First-principles data

crystal & symmetry & system & method & remark & result & lab value \\
\hline
PtWS$_{3}$Te & No. 156 & - & rev-vdW-DF2 & - & lattice constant a 3.388 Å; lattice constant c 12.37 Å & - \\
Sn5SSe9 & P3m1 & Sb substituting for Se (site 8 of 9), 1 in 27 & PBE+D3(BJ) & - & lattice constant a 3.851 Å; lattice constant c 29.34 Å; mean distance from the doped site to its 3 nearest neighbours 2.953 Å; change in volume per atom -0.558 % & - \\
MgZnSSe & P3m1 & (11-20) surface, 4.1 Å film & RPBE & - & ionization potential 6.23 eV & - \\
Al$_{6}$NbTa & No. 12 & tin substitutional on aluminum (Sn$_{\mathrm{Al}}$) (next to 8 Al, 3 Nb and 1 Ta), 1 of 18 replaced & GGA-PBE & - & density of states within about 0.4 eV of the Fermi level 0.203 states/eV per atom & - \\
NiCoGeSi(010) & No. 31 & 16.0 Å thick & GGA-PBEsol & doubtful: it includes the strain energy of another functional's geometry & surface energy 2.41 J/m² & - \\
IrWO$_{4}$ & No. 65 & - & TPSS & - & density of states within about 0.4 eV of the Fermi level 0.290 states/eV per atom & - \\
Cd$_{2}$STe & No. 160 & neutral cadmium vacancy (V$_{\mathrm{Cd}}$) (next to 1 S and 3 Te), 28-atom simulation cell & HSE06 hybrid DFT & - & calculated widest gap near the Fermi level 0.499 eV; calculated gap between filled and empty levels 0.445 eV; largest spin moment on one atom 0.282 μB & - \\
WMoNa$_{4}$O$_{8}$ & No. 216 & - & WC & - & energy of formation -2.11 eV per atom & - \\
Al2AsPO8 & I-4 & Hg substituting for Al, 1 in 4 & PBE+D3 & doubtful: it includes the strain energy of another functional's geometry & substitution energy 8.58 eV & - \\
Ni$_{2}$Fe$_{5}$(100) & No. 12 & 12.2 Å thick & GGA-PBE & - & net moment 2.02 μB per atom & - \\
rock-salt SnSe & Fm-3m & In substituting for Sn, 1 in 16 & DFT-LDA & doubtful & net spin moment of the cell 0.012 μB; largest spin moment on one atom 0.002 μB & - \\
chromium difluoride & No. 14 & - & RPBE & - & largest spin moment on one atom 3.487 μB & ordered moment = 4 μB (distorted rutile, for Cr) \\
Si3Ge & P-4m2 & - & SevenNet-0 (machine-learned potential) & - & highest zone-centre vibration of the computed cell 384.2 cm⁻¹; energy of mixing from Ge and Si in the Fd-3m structure -7.569 meV/atom & - \\
W4S5Se3 & P3m1 & V substituting for W (site 4 of 4), 1 in 12 & MACE-MPA-0 (machine-learned potential) & doubtful: it includes the strain energy of another functional's geometry & substitution energy -0.10 eV & - \\
ZnMgO$_{2}$(11$\bar{2}$0) & No. 160 & 6.5 Å thick & HSEsol & - & calculated band gap 3.56 eV & ZnMgO2 (alloy, P63mc): band gap = 4.5 eV (film) \\
Al$_{2}$Hg$_{3}$CdPd$_{2}$ & No. 6 & - & MACE-MPA-0 (machine-learned potential) & - & transverse speed of sound in a polycrystal 1.097 km/s; elastic Debye temperature 136.1 K & - \\
Mo$_{3}$WN$_{4}$ & No. 164 & - & GGA-PBEsol & - & lattice constant a 2.833 Å; lattice constant c 11.37 Å & - \\
In & Im-3m & (001) surface, 17.2 Å film & GGA-PBE & - & surface energy 0.37 J/m² & In (I4/mmm): mean surface energy = 0.63 J/m² (generally measured just below the melting point) \\
Ge$_{2}$NBr & No. 31 & two-dimensional crystal, 2 ML & rVV10 & - & ionization potential 5.66 eV & - \\
zircon-type ZrSiO$_{4}$(110) & - & 9.4 Å thick & GGA-PBEsol & - & electron affinity 3.54 eV & - \\
ZnMnOTe & No. 156 & - & SevenNet-l3i5 (machine-learned potential) & - & bulk modulus 49 GPa & - \\
cubic double perovskite MoCaBa$_{2}$O$_{6}$ & - & - & TASK & - & calculated band gap 2.87 eV & - \\
VTa(100) & No. 65 & 4.8 Å thick & MACE-MPA-0 (machine-learned potential) & - & surface energy 2.46 J/m² & - \\
hexagonal diamond Sn & P63/mmc & (0001) surface, 3.8 Å film, hydrogen-capped & r2SCAN+SOC & - & ionization potential 4.82 eV & - \\